DFT results

rSCAN run on tetragonal Ag12In2GaSn (I4/mmm, tetragonal) finished: near-Fermi-level density of states (DOS, window half-width ≈ 0.4 eV) = 0.287 states/eV per atom
DFT (PBE) run on WSSe, substitutional phosphorus on the sulfur site (P_S) in a sheet, substitution level 1/12 (remark: doubtful) finished: electron affinity χ = 5.43 eV
DFT (PBE) run on orthorhombic NbW2Mo3 (Cmm2, orthorhombic) finished: near-Fermi-level density of states (DOS, window half-width ≈ 0.2 eV) = 0.496 states/eV per atom, Hill shear modulus = 116.6 GPa, E_VRH = 304.0 GPa, ν (Hill average) = 0.304, longitudinal wave velocity of the polycrystalline aggregate = 5.697 km/s, speed of sound (shear waves, polycrystal) = 3.025 km/s
DFT (PBEsol) run on tetragonal RbZn4As3 (P4/mmm, tetragonal), substitutional silicon on the arsenic site (Si_As) (8-fold site), substitution level 1/12 (remark: doubtful) finished: ΔE_sub = 0.53 eV
DFT (PBE) run on (100)-oriented orthorhombic SrHfRu2Ge2 surface (Pmn2_1, orthorhombic), d_slab = 4.4 Å finished: calculated energy band gap = 0.00 eV
DFT (PBEsol) run on (001)-oriented monoclinic Ge2Si3 surface (C2/m, monoclinic), H-capped slab of thickness 16.1 Å finished: electron affinity χ = 3.81 eV
r2SCAN meta-GGA run on Hf2ZrWC4 (C2/m), (010) surface, 6.4 Å film (remark: doubtful: it includes the strain energy of another functional's geometry) finished: surface energy = 3.20 J/m2
DFT-LDA run on CdSnI3Br (Cm) (remark: doubtful: it includes the strain energy of another functional's geometry) finished: E_form = -0.89 eV atom⁻¹
r2SCAN meta-GGA run on (100)-oriented monoclinic Zr5CN4 surface (C2/m, monoclinic), d_slab = 18.7 Å finished: WF = 3.69 eV
PET-OMat-S+D3(BJ) (machine-learned potential) run on cubic magnesium oxide (Fm-3m, cubic), neutral magnesium vacancy (V_Mg), Mg-rich limit, 32-atom supercell finished: formation enthalpy = 8.86 eV
HSE06 hybrid DFT run on (11-20)-oriented wurtzite indium nitride surface (P6_3mc, hexagonal), d_slab = 3.5 Å finished: electron affinity χ = 4.10 eV [expt.: InN (P63mc): electron affinity 5.7 eV]
DFT (PBEsol) run on (11-20)-oriented hexagonal MnCo surface (P-6m2, hexagonal), d_slab = 6.1 Å (remark: doubtful) finished: WF = 4.52 eV
DFT (PBE) run on (100)-oriented orthorhombic Cd3SSeTe surface (Imm2, orthorhombic), d_slab = 4.4 Å finished: ionization potential (IP) = 5.38 eV
HSE06@PBE run on InGaSe2 (Cm), sheet, 4 layers (remark: doubtful) finished: electron affinity χ = 3.77 eV
PBE+D3(BJ) run on alpha-quartz SiO2 (P3221), (0001) surface, 12.7 Å film (remark: doubtful: it includes the strain energy of another functional's geometry) finished: surface energy = 2.42 J/m2 [expt.: SiO2 (quartz, P3121): mean surface energy 0.78 J/m² (powder)]
DFT (PBEsol) run on rhombohedral Li2TaNbO6 (R3, rhombohedral), substitutional tungsten on the tantalum site (W_Ta), substitution level 1/4 finished: calculated max. energy gap near EF = 2.753 eV, calculated HOMO-LUMO gap = 0.000 eV
DFT (PBEsol) run on bismuth telluride, substitutional bromine on the tellurium site (Br_Te) (3-fold site) in a sheet, x_Br = 8.33% (remark: doubtful: the moment doesn't fit the electron count, so bands are partly filled on this k-mesh) finished: total magnetic moment per cell = 0.540 Bohr magnetons, maximum atom-resolved spin moment = 0.028 Bohr magnetons
B3LYP run on tetragonal sodium octafluoroprotactinate(V) (I4/mmm, tetragonal) finished: calculated max. energy gap near EF = 6.969 eV, calculated HOMO-LUMO gap = 6.969 eV
DFT (PBEsol) run on (11-20)-oriented trigonal InAlNSb surface (P3m1, trigonal), d_slab = 9.7 Å finished: average distance from each atom to its closest neighbor = 2.113 Å, separation of the film's two opposite outermost atomic planes = 9.139 Å, shortest nearest-neighbor distance = 1.794 Å
r2SCAN meta-GGA run on CsRb3Au4 (Im-3m) finished: mean atomic volume = 35.8 Å3/atom
HSE06@PBE run on (001)-oriented rock-salt yttrium nitride surface, d_slab = 12.1 Å finished: calculated minimum vertical band gap = 1.300 eV [expt.: bulk YN (Fm-3m): smallest direct gap 1.45 eV (powder, optical absorption edge)]
DFT-LDA run on tetragonal Al3PAs2 (I-4m2, tetragonal), neutral antisite phosphorus on the aluminum sublattice (P_Al) (next to 4 As), 30 atoms per supercell, pure elements as reference (remark: doubtful: it includes the strain energy of another functional's geometry) finished: formation enthalpy = 2.71 eV
DFT (PBE) run on rhombohedral Hf2Ti3C5 (R-3m, rhombohedral), substitutional tungsten on the titanium site (W_Ti) (site 2 of 2), x_W = 11.1% finished: near-Fermi-level density of states (DOS, window half-width ≈ 0.4 eV) = 0.211 states/eV per atom
DFT (PBEsol) run on Al2Cu, (001) film, about 13 Å thick ({111} on the underlying cubic axes) finished: a-axis lattice constant = 2.746 Å, length of lattice vector b = 4.712 Å, average distance from each atom to its closest neighbor = 2.602 Å, height difference Δz between the highest and lowest atoms = 11.13 Å
DFT (PBE) run on rhombohedral alumina (R-3, rhombohedral), neutral interstitial hydrogen (H_i), O-rich limit, 40-atom supercell (remark: doubtful: it includes the strain energy of another functional's geometry) finished: formation enthalpy = 4.72 eV
PBE0+D3(BJ)-ATM run on rhombohedral gallium(II) sulfide (R-3m, rhombohedral), atomically thin sheet, 2L finished: electron affinity χ = 3.18 eV
DFT (PBEsol) run on β-nickel diarsenide finished: near-Fermi-level density of states (DOS, window half-width ≈ 0.2 eV) = 0.393 states/eV per atom
PBE+D3(BJ) run on tetragonal LaOBiS2, atomically thin sheet, 2L finished: energy of cleavage = 0.70 J/m2
PET-OMat-S+D3(BJ) (machine-learned potential) run on monoclinic AgGaBr4 (C2/m, monoclinic) finished: mean atomic volume = 26.9 Å3/atom
PBE+D3(BJ) run on trigonal AlIn2Ga9Se3S9 (P31m, trigonal) finished: E_form = -0.68 eV atom⁻¹
DFT-LDA run on L11 PtPd (R-3m, rhombohedral) (remark: doubtful: it includes the strain energy of another functional's geometry) finished: E_form = 0.01 eV atom⁻¹
PET-MAD-S 1.6 (machine-learned potential) run on monoclinic Ti4MoN5 (C2/m, monoclinic) (remark: without LO-TO splitting) finished: highest-frequency Γ mode without LO–TO splitting = 598 cm-1